Simulation summary

PBE0@PBE run on O4SiSn(100) slab (space group P-421m, tetragonal), thickness t = 4.5 Å finished: ionization energy = 9.68 eV
PBEsol+D3(BJ) run on AgFSSr(100) slab (space group P4/nmm, tetragonal), thickness t = 8.1 Å finished: ionization energy = 3.90 eV
r²SCAN+rVV10 run on MoO6W (space group Pmc21, orthorhombic), ultrathin sheet, layer number N = 1 (remark: doubtful) finished: ionization energy = 9.11 eV
r2SCAN run on alpha-germanium(II) selenide (space group Pnma, orthorhombic), ultrathin sheet, 2 layers thick finished: ionization energy = 4.68 eV; vs observed: GeSe (orthorhombic (GeS-type, Pnma)): ionisation energy 5.47 eV (photoemission)
PBEsol run on AsGa3P2(11-20) slab (space group P3m1, trigonal), thickness t = 5.8 Å finished: ionization energy = 5.26 eV
LDA run on AlAs3GaIn(11-20) slab (space group P3m1, trigonal), thickness t = 6.2 Å finished: ionization energy = 5.25 eV
PBEsol run on wurtzite AlAs (space group P63mc), (10-10) surface, 13.9 Å film finished: ionization energy = 5.36 eV; vs observed: AlAs (F-43m): ionisation energy 6 eV
PBE run on chalcopyrite CuGaSe2 (space group I-42d), (110) surface, 7.9 Å film finished: ionization energy = 5.11 eV
LDA run on CIn2S(11-20) slab (space group R3m, rhombohedral), thickness t = 5.7 Å finished: ionization energy = 4.96 eV
LDA run on brookite TiO2 (space group Pbca), (010) surface, 13.8 Å film finished: ionization energy = 8.05 eV; vs observed: TiO2 (phase not stated): ionisation energy 7.3 eV
PBEsol run on diamond cubic elemental silicon(111) slab, 15.7 Å layer with hydrogen surface passivation finished: ionization energy = 4.70 eV
rev-vdW-DF2 run on Si2Sn(110) slab (space group Imma, orthorhombic), 3.9 Å layer with hydrogen surface passivation finished: ionization energy = 5.72 eV
HSE06 run on Bi6SSe3Te5, ultrathin sheet (remark: doubtful) finished: ionization energy = 6.38 eV
PBE run on CdSeSnTe(11-20) slab (space group R3m, rhombohedral), thickness t = 4.3 Å finished: ionization energy = 5.12 eV
HSE06 run on S5Se3Sn4 (space group Cm, monoclinic), ultrathin sheet, layer number N = 1 (remark: doubtful) finished: ionization energy = 6.85 eV
PBE+D4 run on aluminium tribromide (space group C2/m, monoclinic), ultrathin sheet, 2 layers thick finished: ionization energy = 6.95 eV
LDA run on ScInO3 (space group R3c), (11-20) surface, 8.0 Å film finished: ionization energy = 6.76 eV
r²SCAN+D3(BJ) run on zinc-blende copper monochloride(110) slab, thickness t = 5.6 Å finished: ionization energy = 5.46 eV
PBE run on CsGaS2-mC16 (space group C2/c), (001) surface, 16.6 Å film finished: ionization energy = 5.25 eV
PBE run on SeTe4Zn5(11-20) slab (space group R3m, rhombohedral), thickness t = 8.5 Å finished: ionization energy = 5.32 eV
PBE+D3(BJ) run on barium carbonate(001) slab (space group Pnma, orthorhombic), thickness t = 8.9 Å finished: ionization energy = 3.96 eV
PBE run on B1 lithium chloride(001) slab, thickness t = 12.9 Å finished: ionization energy = 7.09 eV
r2SCAN run on MgTa2O6 (space group P42/mnm), (001) surface, 18.4 Å film finished: ionization energy = 7.78 eV
PBEsol run on Ge2Si (space group Imma), (100) surface, 5.9 Å film, hydrogen-capped finished: ionization energy = 4.64 eV